Simulation summary

Ag₂Cu [P6₃/mmc]; TPSS; volume: 15.4 Å³ per atom
NiAs-type SnCu; BLYP; calculated Eg: 0.00 eV
LaNiO₂ [P4/mmm], -0.8% (001) biaxial strain; LDA+U (remark: doubtful); lowest q = 0 optical phonon frequency ν_opt (minus sign if imaginary): 36.13 cm^-1
Cs₂AuI [R3̄m]; HSE06 hybrid DFT; calculated minimum direct band gap: 3.672 eV
Ba₂Y₂AgAuSe₂Te₄ [Amm2]; HSE06 hybrid DFT; calculated minimum direct band gap: 1.759 eV
3R graphite (C), -1% uniaxial deformation along [112̄0]; GFN1-xTB (tight binding); volume: 8.5 Å³ per atom; vs experiment: unstrained C (R-3m): volume = 8.74 Å³/atom (diffraction)
K2NaH3F6 [C2/m]; r2SCAN+D4; volume: 14.8 Å³ per atom
CaBe₂As₂ [P3̄m1]; HSE06 hybrid DFT; calculated Eg: 1.29 eV
TaNi₅ [P6̄2m], -4.5% uniaxial deformation along [0001]; MACE-MPA-0 (machine-learned potential); volume: 11.7 Å³ per atom
Ag2SbGaO4 [P-3m1]; DFT (PBEsol); bulk modulus B0: 113 GPa
Y₂GaAg [Fm3̄m]; r2SCAN meta-GGA; volume: 23.4 Å³ per atom
Bi3SbSe6 [Pm]; SCAN+rVV10; calculated Eg: 0.32 eV
CuInSe₂ [P4̄m2]; r2SCAN meta-GGA; volume: 24.6 Å³ per atom; vs experiment: CuInSe2 (I-42d): volume = 24.29 Å³/atom (diffraction)
Ga₅AlAs₄N₂ [P3m1]; WC; near-Fermi-level density of states (DOS, window half-width ≈ 0.4 eV): 0.090 states/eV per atom
Ti₅AgAl₄ [P4/mmm]; HSE06 hybrid DFT (remark: doubtful: it includes the strain energy of another functional's geometry); enthalpy of formation: -0.34 eV atom⁻¹
Ga2AlPSb2 [Imm2], on the lattice of Ga2AlPAs2; HSE06 hybrid DFT; calculated minimum direct band gap: 0.945 eV
GeS [P3m1], -1% (0001) biaxial strain; r2SCAN+rVV10; a-axis lattice constant: 3.431 angstrom; c-axis length: 4.584 angstrom; ρ: 3.720 g/cc; ⟨dNN⟩: 2.402 angstrom; shortest Ge nearest-neighbour distance: 2.402 angstrom; longest Ge–X distance (X = first-shell neighbor): 2.402 angstrom; vs experiment: unstrained GeS (amorphous): density = 3.31 g/cm³
MgAg₂Al₂ [C2/m], +3.6% (001) biaxial strain; r2SCAN+SOC (remark: doubtful); total energy per atom referenced to zero strain: 14.59 meV/atom
In₂As [P6₃/mmc]; TM; enthalpy of formation: -0.01 eV atom⁻¹
BaAg₂MoS₄ [I222]; r2SCAN meta-GGA (remark: not the ground state); lowest q = 0 optical phonon frequency ν_opt (minus sign if imaginary): 21.20 cm^-1
ordered GaTe₀.₂₅S₀.₇₅ [P3m1]; rVV10; VRH shear modulus G: 17.31 GPa; VRH Young's modulus: 44.06 GPa; elastic stiffness coefficient c11: 86.55 GPa; elastic stiffness coefficient c12: 26.49 GPa; elastic stiffness coefficient c13: 12.23 GPa; elastic stiffness coefficient c33: 40.77 GPa
CaIr₂Ge₂ [I4/mmm]; MACE-MPA-0 (machine-learned potential); lowest q = 0 optical phonon frequency ν_opt (minus sign if imaginary): 96.60 cm^-1
Si₅CGe₄ [I4̄m2], P = 12 GPa; HSE12s; near-Fermi-level density of states (DOS, window half-width ≈ 0.2 eV): 0.023 states/eV per atom
Hf₂Si₂TeSe [P4mm]; DFT (PBEsol); enthalpy of formation: -0.92 eV atom⁻¹